r2SCAN gives a neutral Rb vacancy (9-fold site) in Rb2PdSSe [Cmc21] (30-atom cell) a maximum spin magnetic moment on a single atom of 0.112 μ_B.

r2SCAN gives a neutral zirconium-on-titanium antisite defect (site 1 of 2) in Zr₄Ti₃N₇ [P1̄, #2] (28-atom cell) an avg. 1NN radial relaxation around the defect (+ outward, − inward) of 0.051 Å and a maximum host-atom displacement of 0.060 Å.

r2SCAN gives the TlInF₃ (100) surface [I4/mmm, #139] (8.6 Å film) an electron affinity of 2.95 eV.

r2SCAN+D3(BJ)-ATM gives the Sc₃Zn₄Si₂ (101̄0) surface [P6̄2m, #189] (16.7 Å film) a surface energy γ of 1.80 J m-2.

HSEsol predicts that cubic spinel CuCr₂O₄ (remark: doubtful) has a maximum spin magnetic moment on a single atom of 2.861 μ_B. When CuCr2O4 (Fddd) is measured, the ordered moment is 2.61 μB (for Cr, 2 K, neutron powder diffraction).

MACE-MPA-0+D3(BJ) (machine-learned potential) gives a neutral vacancy on the selenium sublattice (site 3 of 3) in Hf₂Se₃Te [P2/m, #10] (24-atom cell, from the pure elements) an energy of formation of 3.46 eV.

optB88-vdW gives the Sr₂SbSnP (010) surface [P2₁/m, #11] (17.6 Å film) a valence band maximum below the vacuum level of 3.95 eV.

PBEsol+D3(BJ) predicts that As₂Se₃ [C2/m, #12] (remark: doubtful: it includes the strain energy of another functional's geometry) has a formation enthalpy of -0.05 eV per atom. Measurements on As2Se3 (monoclinic, P21/c) find a formation enthalpy of -0.2125 eV/atom (298.15 K).

HSE06 gives alpha-K₂ZnBr₄ a calculated largest gap near EF of 4.979 eV and a calculated electronic gap between occupied and empty levels of 4.979 eV.

PET-MAD-S 1.6 (machine-learned potential) predicts that the Al₄Si (001) surface [I4/m, #87] (14.1 Å film) has a surface energy γ of 0.94 J m-2.

r2SCAN+D3(BJ)-ATM predicts that a neutral sodium-on-zinc antisite defect in NaZnSeH [R3̄m, #166] (32-atom cell, from the pure elements) has an energy of formation of 1.53 eV.

r2SCAN predicts that a substitutional antimony impurity at the silicon site (4-fold site) in Sr₂Pd₄ZnSi₃ [P4̄m2, #115] (1 in 12) has a substitutional energy of -0.43 eV.

r2SCAN gives the neutral phosphorus self-interstitial in InAl₃P₄ [P4̄m2, #115] (64-atom cell) a maximum host-atom displacement of 0.993 Å.

PBEsol gives MnNi3S4 [P-43m] an average DOS within approximately ±0.4 eV of the Fermi level of 0.574 states/eV per atom.

MACE-MPA-0 (machine-learned potential) gives a neutral vacancy on the nickel sublattice in NiGeP₃ [Cc, #9] (30-atom cell, from the pure elements) an energy of formation of 1.96 eV.

r2SCAN predicts that a neutral Ir vacancy (site 1 of 4) in V2FeIr9 [P4/mmm] (48-atom cell) (remark: not the ground state) has an average DOS within approximately ±0.4 eV of the Fermi level of 0.684 states/eV per atom, a near-EF spin polarization of 10.67 %, a total magnetization of the cell of 15.05 μ_B and a maximum spin magnetic moment on a single atom of 3.363 μ_B.

r2SCAN gives the (100) surface of Ir2Pt [I4/mmm] (9.6 Å film) an average DOS within approximately ±0.2 eV of the Fermi level of 1.352 states/eV per atom.

SCAN+rVV10 gives BeAg₂I₄ [I4̄2m, #121] (remark: doubtful: it includes the strain energy of another functional's geometry) a formation enthalpy of -0.59 eV per atom.

mBEEF predicts that a substitutional zirconium impurity at the lanthanum site in LaY₂AlC [P2/m, #10] (1 in 6) has an average DOS within approximately ±0.4 eV of the Fermi level of 0.333 states/eV per atom.

PET-MAD-S 1.6 (machine-learned potential) gives Sc₂HfZr₃Zn₆ [I4mm, #107] a formation enthalpy of -0.34 eV per atom.

r2SCAN+SOC predicts that the V₄Mo (0001) surface [R3̄m, #166] (4.3 Å film) has an electron work function of 3.57 eV.

PET-MAD-S 1.6 (machine-learned potential) gives a neutral Ti-on-Sc antisite in ScHf2Zr4Ti [P4/mmm] (32-atom cell, from the pure elements) an energy of formation of 0.11 eV.

r2SCAN predicts that a neutral vacancy on the nitrogen sublattice (next to 4 Sc and 2 Zr) in ZrSc₃N₄ [Pm3̄m, #221] (32-atom cell, from the pure elements) has an energy of formation of 4.53 eV.

HSE06 predicts that the MnIrCoAl (110) surface [F4̄3m, #216] (6.2 Å film) has a calculated E_gap of 0.00 eV.

MACE-MPA-0 (machine-learned potential) predicts that IrRhAl₄ [C2/m, #12] has a lowest zone-centre optic mode frequency (negative when imaginary) of 65.95 cm^-1.

HSE06 predicts that a neutral vacancy on the zirconium sublattice in Zr₄MoIr₃ [I4/mmm, #139] (32-atom cell, from the pure elements) (remark: doubtful: it includes the strain energy of another functional's geometry) has an energy of formation of 4.17 eV.

r2SCAN+SOC predicts that a neutral Ir-on-Ga antisite in Zr4IrGa [P4/mcc] (24-atom cell) has an average DOS within approximately ±0.4 eV of the Fermi level of 1.134 states/eV per atom.

r2SCAN+SOC gives a neutral Ta-on-Hf antisite in Hf2Ta3NbC6 [P-1] (24-atom cell) an average DOS within approximately ±0.4 eV of the Fermi level of 0.287 states/eV per atom.

PBEsol gives Mn₃Fe₄Co₂Ni [Pmmm, #47] (remark: doubtful) an atomic volume of 10.4 Å³/atom.

r2SCAN gives Sb substituting for S (site 1 of 2) in YCuS2 [P212121] (1 in 16) (remark: doubtful) a total magnetization of the cell of 0.333 μ_B and a maximum spin magnetic moment on a single atom of 0.060 μ_B.

PET-OMAD-S (machine-learned potential) predicts that AgSnSiP₃ [P1, #1] has an atomic volume of 21.5 Å³/atom.

r2SCAN gives neutral interstitial copper in Cd₇HgS₇Se [R3m, #160] (48-atom cell, from the pure elements) (remark: doubtful) an energy of formation of 1.57 eV.